First-principles data

NdMn2Si2 (No. 139), under uniaxial strain of +1.5% in the [110] direction
functional: DFT-PBEsol
unit cell dimension a: 3.904 Å
lattice parameter c: 10.38 Å
mass per unit volume: 6.515 g/cm³
mean NN distance: 2.485 Å
shortest center-to-vertex distance in the Nd coordination polyhedron: 3.029 Å
largest Nd–ligand distance in the first coordination shell: 3.247 Å
measured: unstrained NdMn2Si2 (I4/mmm): a = 3.998, c = 10.51 Å (diffraction)

wolframite-type ScTaO4 (P2/c), -0.8% biaxial strain in the (100) plane
functional: DFT-PBEsol
unit cell dimension a: 4.839 Å
b-axis length: 5.626 Å
lattice parameter c: 5.056 Å
mass per unit volume: 6.997 g/cm³
mean NN distance: 1.951 Å
shortest center-to-vertex distance in the O coordination polyhedron: 1.895 Å

PtSiCSn (No. 156), pressurized to 6 GPa
functional: DFT-PBE
unit cell dimension a: 3.242 Å
lattice parameter c: 13.96 Å
mass per unit volume: 9.252 g/cm³
mean NN distance: 2.127 Å
shortest center-to-vertex distance in the Sn coordination polyhedron: 2.091 Å
largest Sn–ligand distance in the first coordination shell: 2.734 Å

matlockite-type BaFBr
functional: DFT-PBEsol
unit cell dimension a: 4.455 Å
lattice parameter c: 7.381 Å
mass per unit volume: 5.355 g/cm³
mean NN distance: 2.882 Å
measured: a = 4.503, c = 7.435 Å (PbFCl type), density = 4.96 g/cm³ (tetragonal)

ordered In0.5Al0.5Bi (No. 115), +1.6% biaxial strain parallel to (001)
functional: DFT-PBE
unit cell dimension a: 4.772 Å
lattice parameter c: 6.519 Å
mass per unit volume: 6.261 g/cm³
mean NN distance: 2.859 Å
shortest center-to-vertex distance in the Bi coordination polyhedron: 2.826 Å
largest Bi–ligand distance in the first coordination shell: 2.956 Å

Li4EuPr2Si4 (Immm)
functional: PBE+U
unit cell dimension a: 4.420 Å
b-axis length: 6.926 Å
lattice parameter c: 14.86 Å

CrMoN2 (No. 8)
functional: DFT-PBEsol
unit cell dimension a: 9.603 Å
b-axis length: 5.530 Å
lattice parameter c: 5.372 Å
mass per unit volume: 8.194 g/cm³
mean NN distance: 2.038 Å
conventional-cell β: 90.16 °

ordered MnS0.5Se0.5 (No. 21)
functional: DFT-PBE
unit cell dimension a: 5.577 Å
b-axis length: 5.671 Å
lattice parameter c: 5.677 Å
mass per unit volume: 4.085 g/cm³
mean NN distance: 2.413 Å
shortest center-to-vertex distance in the Mn coordination polyhedron: 2.382 Å

LiC (No. 71), +3% biaxial strain parallel to (010)
functional: DFT-PBEsol
unit cell dimension a: 3.680 Å
b-axis length: 4.788 Å
lattice parameter c: 5.466 Å
mass per unit volume: 1.307 g/cm³
mean NN distance: 1.727 Å
shortest center-to-vertex distance in the C coordination polyhedron: 1.259 Å
measured: LiC (Immm): a = 3.652, b = 4.831, c = 5.434 Å (diffraction, on the paper's own axes); unstrained LiC (orthorhombic, Immm): density = 1.31 g/cm³ (X-ray)

ordered ZnS0.5Se0.25Te0.25 (No. 156), P3m1 site ordering, fraction of unlike pairs = 40%
functional: DFT-PBE
unit cell dimension a: 4.030 Å
lattice parameter c: 13.24 Å
mass per unit volume: 4.748 g/cm³
mean NN distance: 2.416 Å

ordered ZnS0.8Se0.2 (No. 160), pressurized to 6 GPa
functional: DFT-PBEsol
unit cell dimension a: 3.738 Å
lattice parameter c: 45.97 Å
mass per unit volume: 4.784 g/cm³
mean NN distance: 2.279 Å

ordered In1.5Al0.5O3 (No. 146), +0.8% biaxial strain parallel to (0001)
functional: DFT-PBEsol
unit cell dimension a: 5.380 Å
lattice parameter c: 13.96 Å
mass per unit volume: 6.653 g/cm³
mean NN distance: 2.004 Å
shortest center-to-vertex distance in the In coordination polyhedron: 2.117 Å
largest In–ligand distance in the first coordination shell: 2.281 Å

CdMnTe2 (Cm), -1.5% uniaxial strain along [010]
functional: DFT-PBEsol
unit cell dimension a: 7.728 Å
b-axis length: 4.433 Å
lattice parameter c: 7.769 Å
mass per unit volume: 5.604 g/cm³
mean NN distance: 2.695 Å
shortest center-to-vertex distance in the Cd coordination polyhedron: 2.777 Å

Cd4Hg2SSe5 (No. 156)
functional: DFT-PBE
unit cell dimension a: 4.361 Å
lattice parameter c: 21.40 Å
mass per unit volume: 6.019 g/cm³
mean NN distance: 2.662 Å
shortest center-to-vertex distance in the Cd coordination polyhedron: 2.621 Å
largest Cd–ligand distance in the first coordination shell: 2.691 Å

NbAs2 (No. 139)
functional: DFT-PBEsol
unit cell dimension a: 3.398 Å
lattice parameter c: 8.472 Å
mass per unit volume: 8.240 g/cm³
mean NN distance: 2.751 Å
measured: NbAs2 (monoclinic, C2/m): density = 7.41 g/cm³

PbCd5Se6 (No. 156)
functional: DFT-PBE
unit cell dimension a: 4.410 Å
lattice parameter c: 22.38 Å
mass per unit volume: 5.475 g/cm³
mean NN distance: 2.707 Å
shortest center-to-vertex distance in the Pb coordination polyhedron: 2.910 Å
largest Pb–ligand distance in the first coordination shell: 3.130 Å